DFT results

Compound  Symmetry  Case  Functional  Remark  Result  experiment
ordered Hg$_{0.75}$Zn$_{0.25}$  Pm$\bar{3}$m  -  PBE+D4  -  N(E) within ~0.2 eV of E$_{F}$ 0.337 states/eV per atom  -
Cd$_{3}$SeTe$_{2}$  Immm  -  DFT (PBEsol)  -  volume 25.5 A^3/atom  -
Ag$_{2}$ClH$_{2}$P  Amm2  -  SCAN  -  N(E) within ~0.2 eV of E$_{F}$ 0.061 states/eV per atom  -
CdF$_{2}$I$_{2}$Sr  R$\bar{3}$m  -  DFT (PBEsol)  -  volume 26.5 A^3/atom  -
trigonal tellurium  -  -  PBEsol+D3  doubtful  C$_{44}$ 49.24 GPa; polycrystalline Poisson's ratio ν (Hill average) 0.230; polycrystalline P-wave velocity 3.338 km/s; aggregate shear-wave velocity V$_{S}$ 1.976 km/s; Debye characteristic temperature from elastic data 205.3 K  C44 = 30.94 GPa (trigonal, single crystal, 298 K), Poisson's ratio = 0.33 (hexagonal), longitudinal speed of sound = 2610 m/s, or 2.61 km/s, transverse speed of sound = 1.41 km/s (polycrystal, 98% dense, ultrasonic pulse-echo), Debye temperature = 153 K (low temperature limit)
SnTe$_{4}$Ti  P2/m  -  SCAN  doubtful: it includes the strain energy of another functional's geometry  formation energy from the elements -0.38 eV/atom  -
gamma-phosphorus(V) nitride  -  under biaxial strain of -3.6% in the (001) plane  PET-OMat-S+D3(BJ) (machine-learned potential)  -  strain energy 45.24 meV/atom; mean biaxial stress (tension positive) -23.33 GPa  -
GeN$_{4}$Si$_{2}$  Pm  -  DFT (PBE)  -  average electron effective mass 0.41 m0  -
BaTi2SnO6  P4/mmm  -  PBE0  -  theoretical smallest direct gap 2.775 eV  -
lead monotelluride (PbTe)  P6$_{3}$/mmc  -  DFT (PBE)  -  volume 36.0 A^3/atom  PbTe (Fm-3m): volume = 33.73 Å³/atom (diffraction)
LiMg$_{7}$  P$\bar{6}$m2  under biaxial strain of -1.5% in the (0001) plane  vdW-DF-C09  -  N(E) within ~0.2 eV of E$_{F}$ 0.383 states/eV per atom; strain energy 2.762 meV/atom; mean biaxial stress (tension positive) -1.318 GPa  -
MoSSe  -  free-standing 2D crystal, in-plane strain: +2%, biaxial  DFT (PBE)  doubtful  conduction band minimum below the vacuum level 4.75 eV  -
HfSi2N4  Cc  -2.4% uniaxial strain along [100]  DFT (PBE)  -  directionally averaged hole effective mass (harmonic mean) 2.277 m0; strain energy 5.281 meV/atom; longitudinal stress in uniaxial tension (+) or compression (−) -6.523 GPa  -
CK$_{6}$Se  P$\bar{6}$m2  -  DFT (PBE)  doubtful  N(E) within ~0.2 eV of E$_{F}$ 0.449 states/eV per atom  -
LaLiO$_{4}$V  P4/nmm  ferromagnetic  DFT (PBE)  -  net magnetic moment μ 0.11 μB per atom  -
C$_{2}$GeSi$_{2}$  R3m  -  LAK  -  N(E) within ~0.2 eV of E$_{F}$ 0.119 states/eV per atom  -
AlB3N4  Imm2  -  PBE+D4  -  volume 10.2 A^3/atom  -
inverse Heusler Mn$_{2}$NiSi  -  -  DFT (r2SCAN)  not the ground state  N(E) within ~0.2 eV of E$_{F}$ 1.510 states/eV per atom; mean carrier speed at the Fermi energy 1.872 10⁵ m/s; degree of spin polarisation around E$_{F}$ -71.19 %; largest local magnetic moment (spin contribution) 3.500 μ_B  -
ordered Mg$_{0.5}$Zn$_{0.5}$O  P4/mmm  (001) in-plane biaxial strain of +3%, no out-of-plane cell relaxation  PW91  -  theoretical smallest direct gap 2.439 eV  Mg0.5Zn0.5O (alloy, P63mc): band gap = 4.5 eV (film)
RuCo$_2$PtSi$_8$  No. 123  -  DFT (PBEsol)  -  formation energy from the elements -0.52 eV/atom  -
MoN$_{3}$NbTi  Amm2  under biaxial strain of -0.8% in the (001) plane  DFT (r2SCAN)  -  N(E) within ~0.2 eV of E$_{F}$ 0.108 states/eV per atom; strain energy 3.488 meV/atom; mean biaxial stress (tension positive) -6.474 GPa  -
AlB$_{7}$N$_{8}$  Cmm2  uniaxial strain ε = -1.5% along [100]  GFN1-xTB (tight binding)  doubtful  directionally averaged hole effective mass (harmonic mean) 1.029 m0  -
AsB$_{6}$N$_{5}$  R32  -  rev-vdW-DF2  -  mass density 2.740 g cm⁻³; average nearest-neighbor distance 1.514 Å; cell parameter a 4.622 Å; length of lattice vector c 20.62 Å; average distance from the As site to its 3 nearest neighbors 1.819 Å  -
NbO$_{6}$SbSn$_{2}$  Pmm2  -  MACE-MPA-0 (machine-learned potential)  doubtful: it includes the strain energy of another functional's geometry  formation energy from the elements -1.72 eV/atom  -